Simulation summary

Ra2Pd2Au (Cmce)
functional: DFT (r2SCAN)
volume: 28 Å³ per atom

Hg₂Mo₂As₃PSe₄ (Pm, monoclinic)
functional: a fit to the RPA's screening (on r2SCAN's bands)
inverse range of the screening: 1.26 Å⁻¹

ZnBe₄O₅ (zinc beryllium oxide) (P2₁, monoclinic)
functional: DFT (r2SCAN)
bulk modulus: 206 GPa

NdHfSi4C2N5 (Cc)
functional: DFT (r2SCAN)
energy of formation: -1.2 eV per atom

LiMnF₃ (lithium manganese fluoride) (Pnma, orthorhombic)
functional: r2SCAN+U
volume: 10 Å³ per atom

TaInAsSe (P3m1, trigonal)
functional: r2SCAN+rVV10
largest atomic moment: 0.15 μB
magnetisation: 0.04 T
size of the spin polarisation at Fermi level: 17 %

Be₂SiS₄ (Pmn2₁, orthorhombic)
functional: r2SCAN+rVV10
density: 2.43 g/cm³
energy above competing phases: 40 meV/atom
cohesive energy: 4.55 eV/atom

intermetallic RbKPt (Pnma, orthorhombic)
functional: r2SCAN+rVV10
net moment: 0.0 μB per atom

Al₂GeTe (I4̄2d, tetragonal), temperature: 300
functional: Boltzmann equation in the hybrid HSE06
mean lattice thermal conductivity in HSE06 at 300 K: 22.3 W/(m K)
lattice thermal conductivity in its worst direction at 300 K by the Boltzmann equation in HSE06: 21.61 W/(m K)
ratio of the best direction's lattice thermal conductivity to the worst's at 300 K by the Boltzmann equation in HSE06: 1.05
mean width of the phonons, as a share of their frequency, at 300 K by the Boltzmann equation in HSE06: 0.74 %
share of the lattice thermal conductivity that is tunnelling between modes at 300 K by the Boltzmann equation in HSE06: 0.66 %

CeHf₃O₈ (cerium hafnium oxide) (P1̄, triclinic)
functional: HSE06, of the electrons alone, at long wavelengths
birefringence: 0.060
refractive index: 2.130

FeCoGe₄ (iron cobalt germanide) (Cmmm, orthorhombic)
functional: DFT (r2SCAN)
net moment: 0.2 μB per atom

Bi3Te (P-3m1)
functional: r2SCAN+rVV10, from the Fermi surface
mean plasma frequency: 3.66 eV

Nb₈Re₂O₇ (niobium rhenium oxide) (P4/mmm, tetragonal)
functional: DFT (r2SCAN)
net moment: 0.0 μB per atom

CaBi₃Ge₃Sb₅O₂₄ (P3, trigonal)
functional: hybrid DFT (HSE06)
calculated least direct gap: 3.88 eV

tellurium dioxide (TeO₂) (P3₂21, trigonal)
functional: DFT (r2SCAN)
volume: 19 Å³ per atom
lab value: TeO2 (P41212): volume 14.70 Å³/atom (diffraction)

Mo₆O₃Br₈ (Pm3̄m, cubic)
functional: DFT (r2SCAN)
volume: 26 Å³ per atom

RbSnBi (C2221)
functional: DFT (r2SCAN)
bulk modulus: 12 GPa

CdZnInOF₅ (P2₁/c, monoclinic)
functional: r2SCAN+rVV10
energy of formation: -2.5 eV per atom

intermetallic Mg₄PdCu (I422, tetragonal)
functional: DFT (r2SCAN)
net moment: 0.0 μB per atom

Sr2SnO4 (P42/ncm), (110) surface
functional: DFT (r2SCAN)
surface energy: 1.1 J/m²

intermetallic YTaPt₂Sn₂ (110) (I4̄2d, tetragonal)
functional: DFT (r2SCAN)
surface energy: 1.8 J/m²

SnGeSiO₆ (P312, trigonal)
functional: DFT (r2SCAN)
bulk modulus: 248 GPa

KPb₄LaSe₆ (potassium lead lanthanum selenide) (I4₁/amd, tetragonal), temperature: 600, bands: hse06, doping: 19
functional: r2SCAN's bands fitted to HSE06's (with spin-orbit coupling)
band gap of the bands used, in HSE06 with spin-orbit coupling, negative for an overlap: 0.92 eV

Gd₃NbO₇ (gadolinium niobium oxide) (Ama2, orthorhombic)
functional: r2SCAN, with PBEsol's ε∞
static permittivity: 40